| compound | symmetry | case | method | result | measured |
|---|---|---|---|---|---|
| LaBiO2I2 | P4mm | - | r2SCAN, of the electrons alone, at long wavelengths | optical anisotropy Δn 0.372; refractive index 2.345 | - |
| Y3Mg2Ru | P4/mmm | spin-orbit: if heavy | r2SCAN | electrical resistivity of a square nanowire 8 nm wide at 300 K (r2SCAN, with any SOC correction) 43.7 μΩ-cm | - |
| PdSiS3 | C2/m | (40-1) surface | r2SCAN | E_surf 0.04 J/m² | - |
| manganosite (manganese monoxide) | - | - | r2SCAN+rVV10 | volume per atom 10.7 Å3/atom | volume = 10.96 Å³/atom (diffraction) |